Crystal & Space group & System & Method & Remark & Result & lab value \\
\hline
elemental silver & - & - & SCC-DFTB (tight binding) & doubtful: the k-mesh, or the interpolation on it, may be too coarse & density of states within about 0.4 eV of the Fermi level 0.362 states/eV per atom & - \\
CuPt-ordered Al$_{0.5}$Ga$_{0.5}$As(11$\bar{2}$0) slab & - & d$_{slab}$ = 8.0 Å & DFT (r2SCAN) & - & ionization potential 5.46 eV & - \\
indium(III) arsenide & - & (10$\bar{1}$0)-oriented slab, approximately 8 Å thick, with Sb on the outermost As sites & HSE06@PBE & - & computed band gap 0.74 eV & - \\
cubic Ba$_2$AgSb(110) slab & Fm$\bar{3}$m & d$_{slab}$ = 11.8 Å & DFT-PBE & - & ionization potential 2.92 eV & - \\
wurtzite H$_4$NF & - & - & DFT (r2SCAN) & - & volume 10.1 Å³/atom & volume = 10.17 Å³/atom (diffraction) \\
cubic lithium tetrafluoroaluminate(110) slab & P$\bar{4}$3m & d$_{slab}$ = 11.7 Å & HSE06@PBE & - & computed smallest direct gap 8.912 eV & - \\
zinc-blende InP & F-43m & (110) surface, 8.4 Å film & HSE06@PBE & - & ionization potential 5.62 eV & ionisation energy = 5.69 eV (zincblende, (110) face, 300 K, photoemission) \\
orthorhombic Ru$_2$Rh(001) slab & Cmcm & d$_{slab}$ = 8.5 Å & DFT-PBEsol & - & mean distance to the nearest neighbour 2.574 Å; distance between the film's outermost nuclei 6.375 Å; shortest distance between two atoms 2.558 Å & - \\